DFT results

The point defect In_Mg in Ga1 Mg2 N4 Sb1 (Pmn21) (substitution level 1/8) was studied in PBEsol, where its theoretical widest gap near the Fermi level equals 1.053 eV and its theoretical gap between filled and empty levels equals 0.000 eV.
The point defect V_Ga^0 (site 1 of 3) in Ga3 N5 Sr3 (P-1) (44 atoms per supercell) was studied in r²SCAN (remark: doubtful), where its theoretical widest gap near the Fermi level equals 1.117 eV.
Cd1 Se3 Te1 Zn3 (R3m) was studied in HSE06, where its theoretical widest gap near the Fermi level equals 1.790 eV and its theoretical gap between filled and empty levels equals 1.790 eV.
Within r²SCAN+D3(BJ), the point defect Si_Ga in Ga1 In2 Se3 (C2/m) (substitution level 1/6) is found to have a theoretical widest gap near the Fermi level of 1.173 eV and a theoretical gap between filled and empty levels of 0.000 eV.
Within HSE06, the point defect B_Ga (site 1 of 3) in Ga3 In3 P1 Sb5 (Cm) (11.1% B doping) is found to have a theoretical widest gap near the Fermi level of 0.545 eV and a theoretical gap between filled and empty levels of 0.545 eV.
Within r²SCAN, a neutral Ga-on-P antisite (site 1 of 4) in GaAl5P4As2 (P3m1) (36-atom cell) (remark: doubtful: the moment doesn't fit the electron count, so bands are partly filled on this k-mesh) is found to have a theoretical widest gap near the Fermi level of 0.657 eV and a theoretical gap between filled and empty levels of 0.000 eV.
The point defect V_Te^0 (site 2 of 3) in Be1 Hg6 Te7 (R3) (28 atoms per supercell) was studied in HSE06, where its theoretical widest gap near the Fermi level equals 1.091 eV and its theoretical gap between filled and empty levels equals 1.091 eV.
Within PBEsol+D3(BJ), a neutral Se vacancy in a sheet of Sn3S4Se2 (27-atom cell) is found to have a theoretical widest gap near the Fermi level of 0.720 eV and a theoretical gap between filled and empty levels of 0.720 eV.
Ag4 O4 S1 Te1 (P213) was studied in HSE06, where its theoretical widest gap near the Fermi level equals 1.626 eV and its theoretical gap between filled and empty levels equals 1.626 eV.
Experiment gives Bi1 O3 Y1 (defective fluorite-type cubic, Fm-3m) a smallest direct gap of 3.6 eV (film, spectroscopic ellipsometry and optical transmission). Bi1 O3 Y1 (C2/c) was studied in LDA, where its theoretical widest gap near the Fermi level equals 3.012 eV and its theoretical gap between filled and empty levels equals 3.012 eV.
As measured, undoped Ba3SiO (orthorhombic inverse perovskite, Pnma) has a band gap of 0.62 eV (ceramic, 300 K, diffuse reflectance). The point defect N_O in inverse perovskite Ba3SiO (substitution level 1/8) was studied in HSE06, where its theoretical widest gap near the Fermi level equals 0.625 eV and its theoretical gap between filled and empty levels equals 0.000 eV.
Within HSE06, the point defect Sb_Ga^0 in Al3 Ga1 Sb4 (I-42m) (32 atoms per supercell) is found to have a theoretical widest gap near the Fermi level of 0.206 eV and a theoretical gap between filled and empty levels of 0.000 eV.
The point defect V_Se^0 (site 1 of 2) in Y2Se3 (yttrium(III) selenide) (C2/m) (30 atoms per supercell) was studied in r²SCAN+D3(BJ)-ATM (remark: doubtful: the moment doesn't fit the electron count, so bands are partly filled on this k-mesh), where its theoretical widest gap near the Fermi level equals 1.230 eV and its theoretical gap between filled and empty levels equals 0.000 eV.
Experiment gives undoped PtS (P42/mmc) a band gap of 1.4 eV (powder, diffuse reflectance). Within TASK, the point defect Si_S in PtS (platinum(II) sulfide) (P42/m) (12.5% Si doping) is found to have a theoretical widest gap near the Fermi level of 0.369 eV and a theoretical gap between filled and empty levels of 0.369 eV.
Sn substituting for Sb in BaCuSbSe3 (P-1) (1 in 6) was studied in HSE06, where its theoretical widest gap near the Fermi level equals 1.264 eV and its theoretical gap between filled and empty levels equals 0.000 eV.
The point defect H_i^0 in Br1 P1 Zn2 (I-42d) (32 atoms per supercell) was studied in r²SCAN, where its theoretical widest gap near the Fermi level equals 1.397 eV and its theoretical gap between filled and empty levels equals 0.363 eV.
The point defect P_N (site 3 of 6) in In3 N6 Sc2 Y1 (Pmm2) (substitution level 1/12) was studied in HSE06, where its theoretical widest gap near the Fermi level equals 1.335 eV and its theoretical gap between filled and empty levels equals 1.335 eV.
As measured, InGaO3 (β-Ga2O3 type, C2/m) has a band gap of 3.3 eV (approximate). Within DD-RSH-CAM+SOC, hexagonal InGaO3 is found to have a theoretical widest gap near the Fermi level of 4.676 eV and a theoretical gap between filled and empty levels of 4.676 eV.
As measured, ZnS (P63mc) has a band gap of 3.91 eV (2H, 2 K, gap at Gamma). wurtzite ZnS (P63mc) was studied in LC-ωPBE, where its theoretical widest gap near the Fermi level equals 8.360 eV and its theoretical gap between filled and empty levels equals 8.360 eV.
Ga9TeSe5S3 (P31m) (close pair) was studied in BEEF-vdW, where its theoretical widest gap near the Fermi level equals 0.862 eV and its theoretical gap between filled and empty levels equals 0.862 eV.
Ba substituting for Cs in Cs2GeAs2 (Ibam) (25% Ba) was studied in HSE06, where its theoretical widest gap near the Fermi level equals 1.021 eV and its theoretical gap between filled and empty levels equals 0.000 eV.
B2 Hg1 O6 Sn1 (R-3) was studied in evGW0@r²SCAN, where its theoretical widest gap near the Fermi level equals 4.021 eV and its theoretical gap between filled and empty levels equals 4.021 eV.
Within PBEsol, the point defect Mg_i^0 in Cd7 Mg1 S4 Se4 (P1) (32 atoms per supercell) is found to have a theoretical widest gap near the Fermi level of 0.632 eV and a theoretical gap between filled and empty levels of 0.048 eV.
Within HSE06, B1 Cu1 Hg2 S4 (I-4) is found to have a theoretical widest gap near the Fermi level of 1.288 eV and a theoretical gap between filled and empty levels of 1.288 eV.